DFT results

According to DFT-LDA, Y2HTe2 (space group P-6m2, hexagonal) has a V/N of 21.9 Å^3/atom.
According to PBEsol, at 300 K with vibrations, rock-salt LaTe (space group Fm-3m, cubic) has a mean atomic volume at T = 300 K from the PBEsol functional with lattice vibrations of 32.94 Å^3/atom. In the lab, LaTe (Fm-3m) shows a volume of 33.22 Å³/atom (diffraction).
According to a learned potential, harmonic, on a structure that the potential relaxed and DFT didn't, ReOs2Sn3As4 (space group I4/mmm) (element: Sn) has a lowest Γ-point optical phonon frequency from a machine-learned potential (negative if imaginary) of 77 cm-1, a maximum phonon frequency at Γ from a machine-learned interatomic potential (no NAC) of 272 cm-1, a minimum phonon frequency over cell-doubling q-points with a machine-learned interatomic potential (negative values denote imaginary frequencies) of 66 cm-1, a MLIP minimum phonon frequency ω_min (negative if imaginary, otherwise 0) of 0 cm-1, a MLIP maximum phonon frequency of 275 cm-1 and an average phonon frequency from a machine-learning interatomic potential of 170 cm-1.
At the r2SCAN meta-GGA level, CuPt-ordered GaAlAs2 (space group R3m, rhombohedral) shows a ΔEf of -0.54 eV per atom.
According to r2SCAN meta-GGA, Zr3Fe8In (space group P-4m2, tetragonal) has a V/N of 14.7 Å^3/atom.
At the HSE06 hybrid DFT level, Mg2PdO4 (space group Imma) shows a calculated E_gap of 2.46 eV.
According to r2SCAN meta-GGA, K3Y(BO3)2 (space group Pnnm, orthorhombic) has a ΔEf of -2.70 eV per atom.
According to r2SCAN meta-GGA, Na2Au (space group Fddd) has a ΔEf of -0.28 eV per atom.
According to r²SCAN+rVV10, Ca2ZnTe (space group Fm-3m, cubic) has a lowest principal plasma energy of 5.65 eV, a solar absorptance of a flat surface of 37 %, a quasi-static Q_LSPR (−ε1/ε2) at 633 nm of 0.78, an optical reflectivity at a wavelength of 633 nm of 57 %, a light transmittance τv of a layer of thickness 10 nm under daylight illumination of 61 % and a reflectance contrast between polarisations at 633 nm of 0 points.
At the r2SCAN meta-GGA level, BaAuSn3 (space group I4mm, tetragonal) shows a frequency of the highest optical mode at q = 0 neglecting LO–TO splitting of 163 cm-1, a lowest optical phonon frequency of 50 cm-1 and a ν(Ba) for oscillation in unison with its own images of 66 cm-1.
At the r2SCAN meta-GGA level, MgMoN2 (space group P6_3/mmc, hexagonal) shows a shear modulus G of 204 GPa and a modulus of elasticity in tension of 488 GPa.
According to r2SCAN meta-GGA, Li2CaTiO4 (space group I-42m) has a ΔEf of -2.93 eV per atom.
According to a calculation of effective masses (r²SCAN on HSE06's structure, without spin-orbit coupling), tetragonal double perovskite Sr2GaSbO6 has a hole effective mass in the lightest direction of 1.05 m_e, a mh* along the heaviest direction of 2.62 m_e, an energy separation between the highest and second-highest valence bands at the VBM k-point of 0.00 eV, a smallest r2SCAN-calculated vertical energy difference between the electron band and the next band near the CB edge of 3.83 eV and a minimum VB1–VB2 splitting over states near the VBM of 0.00 eV.
According to r2SCAN meta-GGA, KPb2 (space group Fd-3m, cubic) has a net magnetization of 0.00 μ_B/atom.
According to r2SCAN meta-GGA, NaSb3O4I2 (space group Amm2, orthorhombic) has a V/N of 20.1 Å^3/atom.
According to HSE06 hybrid DFT, Sr4ON2 (space group C2/m) has a calculated minimum direct band gap of 0.68 eV.
At the GGA-PBEsol level, CaMgZr2N4 (space group R-3m) shows a net magnetization of 0.00 μ_B/atom.
According to HSE06 hybrid DFT, SrHF (space group Pnma, orthorhombic) has a calculated minimum direct band gap of 5.85 eV.
At the r²SCAN, from the Fermi surface level, SrCuSi (space group P6_3/mmc, hexagonal) shows an average plasma frequency ωp of 4.88 eV.
According to r2SCAN meta-GGA, full-Heusler Ru2TiAl has a V/N of 13.9 Å^3/atom.
According to r²SCAN+rVV10, averaged at 300 K, SnGeS2 (space group Pmn2_1, orthorhombic) has an average hole effective mass of 0.46 m_e.
According to r2SCAN meta-GGA, HfNbCo3Ga (space group R3m, rhombohedral) has a V/N of 14.1 Å^3/atom.
At the r²SCAN+rVV10 level, GaGeS3 (space group R-3, rhombohedral) shows a calculated density of 3.92 g/cc and an atomisation energy per atom of 3.76 eV per atom.
According to r²SCAN, averaged at 300 K, Tl2YSbS4 (space group P2/c, monoclinic) has an average hole effective mass of 0.44 m_e.